Simulation summary

MACE-MPA-0 (machine-learned potential) run on ordered HfSn₀.₂₅Ge₀.₂₅Si₀.₅O₄ (space group P4̄m2, no. 115), neutral interstitial oxygen, supercell size: 24 atoms, reference: pure elements finished: defect formation energy = 2.07 eV
PBE run on ZrWMo₂Si₄ (space group Pmm2, no. 25), scandium-for-tungsten substitution, site fraction 1/4 finished: substitutional energy = -1.12 eV
PBEsol run on Cu2ZnSnS4 (space group I-4), Nb substituting for Sn, 1 in 4 (remark: doubtful: the moment doesn't fit the electron count, so bands are partly filled on this k-mesh) finished: total magnetic moment per cell = 0.856 μ_B, largest local spin magnetic moment μ_spin = 0.676 μ_B
PBEsol run on ordered AlAs₀.₅Sb₀.₅ (space group R3m, no. 160) finished: cell parameter a = 4.188 Å, c-axis length = 20.57 Å, density = 3.995 g cm⁻³, avg. NN distance rNN = 2.518 Å, closest atom–atom distance = 2.466 Å
PBE+D3 run on SnSSe (space group Pm, no. 6), isolated sheet, thickness 1 layer (remark: doubtful) finished: CBM effective mass = 0.34 m₀
LDA run on WMoN (space group I4̄m2, no. 119) finished: density of states within about 0.4 eV of the Fermi energy = 0.629 states/eV per atom
vdW-DF-cx run on CaMg₃F₈ (space group Pm3̄m, no. 221) (remark: doubtful: the cell and its end members may not have kept one structure) finished: enthalpy of mixing ΔH_mix from the Fm3̄m end members CaF₂ and MgF₂ = 30.46 meV atom⁻¹
PBE run on CdO (cadmium monoxide) (space group F4̄3m, no. 216), (110) slab, 7.3 Å slab finished: surface energy σ = 0.69 J/m2 [measured: CdO (Fm-3m): mean surface energy = 0.5 J/m² (rough surface enthalpy from heat of dissolution of powder, heat of solution calorimetry)]
PBE+D3(BJ) run on γ-trisilicon tetranitride, neutral silicon vacancy defect (4-fold site), in the nitrogen-rich limit, using a cell of 28 atoms (remark: doubtful: it includes the strain energy of another functional's geometry) finished: defect formation energy = 7.25 eV
PET-MAD-S 1.6 (machine-learned potential) run on Zn₃STe₂ (space group C222, no. 21) finished: E_form = -0.69 eV atom⁻¹
PBEsol run on CaMn₂Sb₂ (space group P3̄m1, no. 164) finished: largest local spin magnetic moment μ_spin = 4.182 μ_B [measured: ordered moment = 2.8 μB (trigonal CaAl2Si2-type, for Mn, neutron diffraction)]
r²SCAN run on ordered Si₀.₅Ge₂.₅N₄ (space group Pm, no. 6), aluminum-for-germanium substitution (site 5 of 5), site fraction 1/10 finished: total magnetic moment per cell = 0.998 μ_B, largest local spin magnetic moment μ_spin = 0.270 μ_B
LDA run on Pb2SSe (space group P4/nmm), (100) surface, 8.5 Å film (remark: doubtful: it includes the strain energy of another functional's geometry) finished: surface energy σ = 0.40 J/m2
revPBE+D3(BJ) run on ordered Si₂.₅Ge₀.₅N₄ (space group Pm, no. 6), carbon-for-nitrogen substitution (site 3 of 8), site fraction 1/16 finished: total magnetic moment per cell = 1 μ_B, largest local spin magnetic moment μ_spin = 0.800 μ_B
revTPSS run on ordered Sn₀.₇₅Ge₀.₂₅Se, isolated sheet (remark: doubtful: it includes the strain energy of another functional's geometry) finished: ΔE_mix vs. isostructural 2D GeSe and 2D SnSe = 5.996 meV atom⁻¹
MACE-MPA-0 (machine-learned potential) run on AlB2-type TaB2 (space group P6/mmm), neutral H interstitial, under +0.75% of biaxial strain in the (0001) plane, 24-atom cell, B-rich finished: defect formation energy = 1.43 eV
PBE run on Sn₄As₃ (space group R3̄m, no. 166), (101̄1) slab, 3.6 Å slab finished: surface energy σ = 0.48 J/m2
rVV10 run on In₂SbBi (space group P4mm, no. 99), isolated sheet, 4L (remark: doubtful) finished: vacuum work function = 4.38 eV
PBEsol+D3(BJ) run on InAl2N3 (space group P21) finished: computed largest spacing between adjacent energy levels near the Fermi level = 1.636 eV, computed E_LUMO − E_HOMO = 1.636 eV
rev-vdW-DF2 run on ordered In₀.₅Ga₀.₅S₀.₅Se₀.₅ (space group R3m, no. 160), isolated sheet, thickness 1 layer (remark: doubtful) finished: electron affinity (EA) = 4.81 eV
SevenNet-0 (machine-learned potential) run on anatase hafnium(IV) oxide finished: cell volume per atom = 14.2 Å³/atom [measured: HfO2 (P21/c): volume = 11.53 Å³/atom (diffraction)]
HSE06 run on NaHF2 (space group R-3m), Pt substituting for Na, 1 in 8 finished: computed largest spacing between adjacent energy levels near the Fermi level = 3.442 eV, computed E_LUMO − E_HOMO = 3.442 eV, total magnetic moment per cell = 1 μ_B, largest local spin magnetic moment μ_spin = 0.873 μ_B
SevenNet-l3i5 (machine-learned potential) run on Al₁₃Os₄ (space group P1̄, no. 2), iron-for-aluminum substitution (site 7 of 7), site fraction 1/26 finished: substitutional energy = 0.40 eV
WC run on AgAsO2 (space group C2), (001) surface, 18.9 Å film finished: ionization potential = 5.17 eV
PBEsol run on Cd₂HgS₃ (space group Imm2, no. 44), indium-for-cadmium substitution, 1-in-10 doping, with -0.75% equibiaxial strain parallel to (001) finished: substitutional energy = 0.53 eV
PBE run on ordered Al₀.₂Sc₀.₈N (space group I4/m, no. 87), sulfur-for-nitrogen substitution (next to 2 Al and 4 Sc), site fraction 1/15 (remark: doubtful) finished: total magnetic moment per cell = 0.001 μ_B, largest local spin magnetic moment μ_spin = 0.000 μ_B
PBE run on V₃SnO₈ (space group Immm, no. 71) finished: magnetic moment = 0.25 μ_B/atom
WC run on RuCu₂Al₆ (space group Cmmm, no. 65) finished: density of states within about 0.4 eV of the Fermi energy = 0.441 states/eV per atom
MACE-MPA-0 (machine-learned potential) run on Hf₅Ga₃ (space group P6₃/mcm, no. 193), neutral hafnium vacancy defect (15-fold site), in the gallium-rich limit, using a cell of 32 atoms finished: defect formation energy = 2.37 eV
r²SCAN run on LiGaO2 (space group P4/mmm), (110) surface, 8.5 Å film (remark: doubtful: it includes the strain energy of another functional's geometry) finished: surface energy σ = 0.76 J/m2
PBEsol run on HgGaAlO₄ (space group R3m, no. 160), (112̄0) slab, 4.7 Å slab finished: avg. NN distance rNN = 1.832 Å, height difference between the highest and lowest nuclei in the film = 5.350 Å, closest atom–atom distance = 1.742 Å
PBE run on ordered Hf₀.₅Zr₀.₅C (space group Pmmn, no. 59) (remark: doubtful: it includes the strain energy of another functional's geometry) finished: E_form = -0.99 eV atom⁻¹